PBEsol predicts that Nb$_5$CrMn$_4$ (P4/mmm) (-1.5% biaxial strain in the (001) plane) has an atomic volume of 13.7 Å³/atom.
PBEsol predicts that TiPt$_8$ (I4/mmm) (-3% uniaxial strain along [110]) has an atomic volume of 14.8 Å³/atom. When unstrained TiPt8 (I4/mmm) is measured, the volume is 14.96 Å³/atom (diffraction).
PBEsol gives Cs$_2$MnF$_2$I$_4$ (I4/mmm) an atomic volume of 36.5 Å³/atom.
SCAN+rVV10 predicts that C$_{12}$H$_{12}$O$_4$ (C2/m) has an atomic volume of 8.2 Å³/atom. Measurements on it find a volume of 9.20 Å³/atom (293 K, diffraction).
PBEsol predicts that MnGa$_2$Al$_6$ (P-62m) has an atomic volume of 15.6 Å³/atom.
PBEsol predicts that Zr$_3$Fe$_2$Cu (P4/mmm) (remark: doubtful) has an atomic volume of 15.8 Å³/atom.
r²SCAN predicts that HfZrPt$_{12}$In$_2$ (I4/mmm) (+3% biaxial strain in the (110) plane) has an atomic volume of 16.5 Å³/atom.
mBEEF gives ZnTl$_2$CdF$_6$ (P4/mmm) (at 3 GPa) an atomic volume of 15.7 Å³/atom.
r²SCAN predicts that VNiSi (Pnma) (-1.2% uniaxial strain along [001]) has an atomic volume of 11.9 Å³/atom.
r2SCAN+rVV10 gives germanium monophosphide (GeP) (R-3m) an atomic volume of 21.9 Å³/atom. As measured, GeP (C2/m) has a volume of 20.75 Å³/atom (90 K, diffraction).
r²SCAN predicts that Rb2O8IBr (I-4m2) (at 2.5 GPa) has an atomic volume of 17.5 Å³/atom.
PET-OMat-S+D3(BJ) (machine-learned potential) gives Bi2WO6 (C2/m) (-3% uniaxial strain along [010]) an atomic volume of 13.9 Å³/atom. Measurements on unstrained Bi2WO6 (C2/m) find a volume of 14.40 Å³/atom (diffraction).
rVV10 gives carbon diselenide (CSe$_2$) (C2/c) an atomic volume of 28.4 Å³/atom.
HSE06+D3 gives C$_2$H$_3$P (Cmc2$_1$) an atomic volume of 14.4 Å³/atom.
r2SCAN+D3(BJ) gives CH7N7O4 (Pc) (at 4 GPa) an atomic volume of 7.7 Å³/atom. Experiment gives CH7N7O4 (Pc) at ambient pressure a volume of 9.59 Å³/atom (293 K, diffraction).
PET-OMAD-S+D3(BJ) (machine-learned potential) predicts that Mo2SSe3 (Pmn21) has an atomic volume of 18.1 Å³/atom.